Calculated properties

As measured, unstrained Ce1 Zn5 (P6/mmm) has a volume of 18.06 Å³/atom (diffraction). Calculations on Ce1 Zn5 (P6/mmm, no. 191) (ε_biax = +2.4% in the (112̄0) plane) with PET-OMat-S (machine-learned potential) yield a volume per atom of 18 A^3/atom.
With r²SCAN, we obtain for Hf1 Re2 (P6₃/mmc, no. 194) a volume per atom of 17 A^3/atom.
Measurements on Mg0.25Zn0.75O (alloy, wurtzite, P63mc) find a band gap of 3.8 eV (film, 300 K, optical absorption). Calculations on Mg1 O4 Zn3 (Cm, no. 8) (+5.4% shear, axes [010] and [100]) with HSE06@PBE yield a theoretical bandgap of 3.0 eV.
Calculations on As1 Ni2 P1 S2 (P2₁, no. 4) with r²SCAN yield an average DOS within approximately ±0.4 eV of the Fermi level of 0.492 states/eV per atom.
Calculations on Hf1 Se4 Sn1 (P4̄m2, no. 115) with PW91 yield a volume per atom of 26 A^3/atom.
With PBE0, we obtain for Ag1 Ba2 Sb1 (Fm3̄m, no. 225) a theoretical direct gap E_g,dir of 1.454 eV.
With PBE, we obtain for Li2 Mo1 O6 Ti1 (R3, no. 146) (ε_biax = +3% in the (112̄0) plane) a strain energy of 10.35 meV atom⁻¹ and an average of the two in-plane principal stresses (tension taken as positive) of 5.113 GPa.
As measured, ScN (Fm-3m) has a band gap of 1.2 eV (rock salt, ARPES). Calculations on rock-salt ScN (Fm-3m) with AM05+SOC yield a theoretical bandgap of 0.0 eV.
Calculations on HfTi2ZrSi4 (Pmmm) with r²SCAN yield an average DOS within approximately ±0.2 eV of the Fermi level of 0.489 states/eV per atom.
With PBEsol, we obtain for Fe2 Sn1 (Cmmm, no. 65) a magnetization M of 0.0 μB/atom.
Calculations on stannite-type Cu₂ZnSnS₄ (uniaxial [001] strain of -2%) with PBE yield a mean strain normal to the load axis of 0.766 %.
With HSE06@PBE, we obtain for GaCl2 (Pnna) (-1.5% biaxial strain in the (001) plane) a theoretical bandgap of 4.5 eV.
With PET-OMat-S (machine-learned potential), we obtain for C2 Ge1 Sn3 (I4̄m2, no. 119) a ΔH_f of 0.7 eV atom⁻¹.
With revTPSS, we obtain for InAlBi2 (R3m) (+1.6% biaxial strain in the (0001) plane) (remark: doubtful) an average DOS within approximately ±0.2 eV of the Fermi level of 0.049 states/eV per atom.
Calculations on Li9 N1 P2 (R3̄m, no. 166) (+3% (101̄0) biaxial strain, out-of-plane dimension fixed) with PBEsol yield a min. optical phonon freq. at Γ (imag. as negative) of -51.96 cm⁻¹.
In experiments on unstrained WN (P-6m2), the volume is 10.23 Å³/atom (diffraction). With PET-MAD-S 1.6 (machine-learned potential), we obtain for delta-WN (P6̄m2, no. 187) (ε_biax = +3% in the (0001) plane) a volume per atom of 11 A^3/atom.
Calculations on As1 Pb2 S6 Sc1 (Fm3̄m, no. 225) with PET-OMAD-S (machine-learned potential) yield a volume per atom of 22 A^3/atom.
In the lab, SiO2 (quartz, P3121) shows a band gap of 9.0 eV (approximate). With rSCAN, we obtain for fluorite-type SiO₂ a theoretical bandgap of 2.1 eV.
Calculations on AlB3N4 (Imm2) with HSE06@PBE yield a theoretical direct gap E_g,dir of 4.558 eV.
With Stillinger-Weber (force field), we obtain for S1 Se1 Zn2 (P6₃mc, no. 186) (ε_biax = +1% in the (0001) plane) a volume per atom of 22 A^3/atom.
With PBEsol, we obtain for SnSiO3 (Pm-3m) (remark: without LO-TO splitting) a maximum zone-center phonon frequency (no LO-TO splitting) of 593 cm⁻¹.
Calculations on Nb2 Ru2 Ta1 W1 (P4mm, no. 99) with SevenNet-l3i5 (machine-learned potential) yield an incompressibility of 200 GPa.
Calculations on Ni1 Si2 Ti1 (P4/mmm, no. 123) with TPSS yield an average DOS within approximately ±0.2 eV of the Fermi level of 0.460 states/eV per atom.
With LDA, we obtain for Cs1 Rb3 Se6 (Cm, no. 8) (ε_biax = -3% in the (001) plane) a hole effective mass (harmonic mean over directions) of 1.181 m0.